First-principles data

In3Al2P3As2 in Imm2; r2SCANh; calculated minimum direct energy gap: 2.000 eV
BiScO2S in P4mm, No. 99; HSE06; calculated minimum direct energy gap: 3.415 eV; harmonic average of the effective mass of holes over crystal directions: 0.628 m_e
Hg4Zn2S3Se3 in P3m1, No. 156, -2.25% biaxial strain in the (0001) plane; HSE06; calculated minimum direct energy gap: 0.365 eV; E_strained − E_unstrained: 8.135 meV atom⁻¹; direction-averaged in-plane stress σ_ip (positive for tension): -2.303 GPa
patronite VS4 in C2/c; r2SCAN+D3(BJ); calculated minimum direct energy gap: 1.100 eV; vs lab value: band gap 1.0 eV (approximate)
Sn2PtSe6 in P-31m, No. 162, +1.5% biaxial strain in the (0001) plane; rev-vdW-DF2; calculated minimum direct energy gap: 0.195 eV
ZrMo2O8 in C2/m, No. 12; HSE12; calculated minimum direct energy gap: 4.936 eV
La2O3 in R-3; M05; calculated minimum direct energy gap: 6.145 eV; vs lab value: La2O3 (C-form, Ia-3): optical gap 5.6 eV (film, onset of strong absorption, UV absorption edge)
AlBN2 in R3m, No. 160, at 6 GPa; M06-SX; calculated minimum direct energy gap: 5.537 eV
BaTl2Te4 in Cccm, No. 66; r2SCAN+SOC; calculated minimum direct energy gap: 0.519 eV
TlGaSSe in C2/m, No. 12; r2SCAN+rVV10; calculated minimum direct energy gap: 1.065 eV
GaAl3N4 in Cm, No. 8, -0.5% biaxial strain in the (001) plane; r2SCAN; calculated minimum direct energy gap: 4.171 eV; vs lab value: Al0.75Ga0.25N (alloy, wurtzite, P63mc): band gap 5.25 eV (film, 300 K, deep-UV photoluminescence)
CaTi2O4-type MgAl2O4, +2.25% uniaxial strain along [100], other dimensions held; HISS; calculated minimum direct energy gap: 8.264 eV